crystal; space group; case; theory; V/N [A^3/atom]; experimental value
MnNbSbO6; P312; -; r2SCAN+U; 12; -
GdHfTa3C5; Cm; -; r2SCAN meta-GGA; 12; -
AgRbI3; P2_1/c, No. 14; -; r2SCAN meta-GGA; 40; -
CuAgO2; C2/m, No. 12; -; r2SCAN+rVV10; 12; CuAgO2 (R-3m): volume 12.39 Å³/atom (diffraction)
BNI; Aem2, No. 39; -; rev-vdW-DF2; 20; -
Dy3Al2; P42/mnm; no spin; DFT (PBE); 26; -
GaBeIr2; Fm-3m, No. 225; non-spin-polarized; r2SCAN meta-GGA; 12; -
KCOF3; Pnma, No. 62; -; PBE0; 15; -